How well do first-principles methods describe Zn(C2H3O2)2·2H2O (C2/c)?

Volume
- calculated, r2SCAN+rVV10: 8.59 Å³/atom
- expt.: 9.86 Å³/atom (292 K, diffraction)